Simulation summary

monoclinic CoGe (100) surface, 17.4 Å film
functional: BLYP
remark: doubtful: it includes the strain energy of another functional's geometry
surface formation energy: 1.03 J/m²

In2SbBi (010) surface (P21/m, no. 11), 7.2 Å film
functional: PBEsol
theoretical VBM–CBM gap: 0.00 eV

Li3MgAg4 intermetallic (Im-3m, no. 229)
functional: PBE
remark: doubtful
near-Fermi-level density of states (DOS, window half-width ≈ 0.4 eV): 0.314 states/eV per atom

TlIn intermetallic (R-3m, no. 166)
functional: PET-OMat-S (machine-learned potential)
ΔH_f: 0.00 eV/atom

bismuth gallium sulfide BiGaS3, 2D sheet
functional: MACE-MPA-0 (machine-learned potential)
maximum zone-centre phonon frequency ω_max of the modelled cell: 320.2 cm^-1

ordered PbSe0.2Te0.8 (11-20) surface (R-3m, no. 166), 4.5 Å film
functional: PBE
E_vac − E_VBM: 4.58 eV

ZnGeCSe (R3m, no. 160), bromine atom occupying a selenium lattice site (Br_{Se}), 1 in 7
functional: PBE+D3
remark: doubtful: it includes the strain energy of another functional's geometry
substitution energy E_sub: 0.27 eV

Pt4O4SeS3 (P3m1, no. 156)
functional: LDA
remark: doubtful: it includes the strain energy of another functional's geometry
ΔH_f: -0.52 eV/atom

TiO2 (P3221)
functional: SevenNet-0 (machine-learned potential)
V/N: 20.1 Å³/atom
observed: TiO2 (P42/mnm): volume = 10.41 Å³/atom (diffraction)

Ga3AlN4 (P3m1), under +3% of biaxial strain in the (0001) plane
functional: r²SCAN
theoretical widest gap in the density of states around E_F: 2.430 eV
theoretical occupied-unoccupied gap: 2.430 eV
observed: Ga3AlN4 (alloy, P63mc): band gap = 3.95 eV (film, 106 nm, 300 K, spectroscopic ellipsometry)

Cu3TaSeS3 (R3m, no. 160)
functional: r²SCAN
crystallographic density D_x: 5.354 g/cm^3
average distance from each atom to its closest neighbor: 2.333 angstrom
unit-cell edge length a: 7.896 angstrom
lattice parameter c: 9.420 angstrom
average distance from Se to its 4 nearest neighbors: 2.474 angstrom
average distance from S to its 4 nearest neighbors: 2.335 angstrom

ordered Zr0.5Ti0.5N (R-3m, no. 166)
functional: PBEsol
V/N: 10.6 Å³/atom

CuTiO2 (R-3m)
functional: rev-vdW-DF2
near-Fermi-level density of states (DOS, window half-width ≈ 0.2 eV): 0.566 states/eV per atom
average Fermi velocity: 2.990 10⁵ m/s

In2SeS (Pmn21), (100) surface, 4.1 Å film
functional: PBE
surface formation energy: 0.19 J/m²

Fe (001) surface (Fd-3m, no. 227), 6.1 Å film
functional: MEAM (force field)
surface formation energy: 2.35 J/m²
observed: Fe (Im-3m): mean surface energy = 2 J/m²

Al2NP (Cm, no. 8), neutral phosphorus vacancy (V_{P}), under -2.25% of biaxial strain in the (10-10) plane (on the ordered crystal's own axes), 32-atom cell, from the pure elements
functional: LDA
remark: doubtful: it includes the strain energy of another functional's geometry
E_f: 1.78 eV

cubic BaF2 (Fm-3m), (111) surface, 18.0 Å film
functional: PBE
average distance from each atom to its closest neighbor: 2.691 angstrom
vertical distance between the film's topmost and bottommost nuclei: 16.09 angstrom
shortest nearest-neighbor distance: 2.674 angstrom

BaSb2O6 (P-31m, no. 162), neutral oxygen vacancy (V_{O}), 27-atom cell, from the pure elements
functional: PBEsol
E_f: 3.72 eV

Al2TaNbO8 (Cm)
functional: r²SCAN
remark: doubtful
directionally averaged hole effective mass (harmonic mean): 1.291 m0

Co3NiSi2 (Pm)
functional: r²SCAN
ΔH_f: -0.40 eV/atom

rutile GeO2 (100) surface, 9.0 Å film
functional: PBE+D3(BJ)
E_vac − E_VBM: 8.11 eV

gamma-InSe (R3m), sheet, 3 layers
functional: rev-vdW-DF2
directionally averaged hole effective mass (harmonic mean): 1.452 m0

GeSb2SeTe3, iodine atom occupying a selenium lattice site (I_{Se}) in a sheet, 1 in 4
functional: PBE
remark: doubtful
work function: 4.71 eV

ordered In0.5Al0.5P (P-4m2, no. 115), neutral phosphorus-on-aluminum antisite defect (P_{Al}), 32-atom cell
functional: HSE06@PBE
theoretical widest gap in the density of states around E_F: 0.935 eV
theoretical occupied-unoccupied gap: 0.754 eV
observed: In0.5Al0.5P (zincblende random alloy, F-43m): smallest direct gap = 2.6 eV (film, low-temperature optical absorption)